Computed values

YSc5WO12 (space group P1), +2% biaxial strain in the (001) plane | DFT-PBEsol (remark: without LO-TO splitting) | top optical phonon 805 cm-1
CdHg3Se4 (space group Pm-3m) | DFT-PBEsol (remark: doubtful: the cell and its end members may not have kept one structure) | energy of mixing from CdSe and HgSe in the Fm-3m structure 2.502 meV/atom
PdSe2 (space group Pbca) | DFT-PBEsol | longest distance from Pd to its first shell of neighbours 2.576 Å
Cu2CdSiS4 (space group Pmn21) | hybrid DFT (HSE06) | volume 19.5 Å³/atom; vs experimental value: volume = 19.24 Å³/atom (diffraction)
GaTi6Si (space group P-6m2) | DFT (r2SCAN) | volume 15.8 Å³/atom
Al2GaN3 (space group Imm2) | DFT-PBEsol | static permittivity 9.0
SnZn3Te4 (space group P-43m) | DFT (r2SCAN) | energy of formation -0.32 eV/atom
Ag4Pd2Ba (space group I4/mmm) | SOGGA | density of states within about 0.2 eV of the Fermi level 0.343 states/eV per atom | shear modulus (Hill average) 31.62 GPa | Young's modulus (Hill average) 85.79 GPa | elastic constant C11 129.2 GPa | elastic constant C12 106.5 GPa | elastic constant C13 61.85 GPa
MoTi2Zr (space group P4/mmm) | hybrid DFT (HSE06) | density of states within about 0.2 eV of the Fermi level 1.184 states/eV per atom | mean Fermi velocity 3.140 10⁵ m/s
SrVP2O8 (space group C2/m) | r2SCAN+D3(BJ)-ATM | largest spin moment on one atom 0.859 μB
CoAgNi4Ga2 (space group I4/mmm) | hybrid DFT (HSE06) | volume 12.3 Å³/atom
Au2AsPO8 (space group C2), ε_[010] = +1.2%, uniaxial | mBJ | calculated smallest direct gap 2.961 eV
epsilon-nickel nitride | DFT-PBEsol | lowest optical phonon at the zone centre (negative if imaginary) 150.2 cm⁻¹
Sn3Co6MnZr2 (space group Immm) | hybrid DFT (HSE06) | net moment 0.97 μB/atom
Pt2Ru (space group P-3m1) | LAK | energy of formation 0.01 eV/atom
osmium tetraphosphide (space group C2221) | DFT (r2SCAN) | static permittivity 20.3
tetragonal silver gallium sulfide | hybrid DFT (HSE06) | energy of formation -0.64 eV/atom; vs experimental value: formation enthalpy = -302.8 kJ/mol (298 K, EMF)
MgCu2In (space group Fm-3m) | DFT (LDA) (remark: without LO-TO splitting) | top optical phonon 259 cm-1
L12 Pt3Ti (space group Pm-3m), external pressure of 12 GPa | hybrid DFT (HSE06) | volume 14.3 Å³/atom; vs experimental value: Pt3Ti (Pm-3m) at ambient pressure: volume = 14.80 Å³/atom (diffraction)
Ni5AsTe2 (space group I4/mmm) | rVV10 | elastic constant C33 64.87 GPa | elastic constant C44 30.02 GPa | Poisson's ratio (Hill average) 0.314
Cs2PuCl6 (space group P-3m1) | DFT (r2SCAN) | net moment 0.44 μB/atom
W2Cu3Zn (space group P4/mmm) | DFT (LDA) | density of states within about 0.2 eV of the Fermi level 0.521 states/eV per atom
Rh2LaB2O (space group I4/mmm), +3% [110]/[001] shear strain | DFT-PBEsol (remark: without LO-TO splitting) | top optical phonon 665 cm-1
Sr3OTe2 (space group P-3m1) | DD-RSH-CAM | calculated band gap 2.43 eV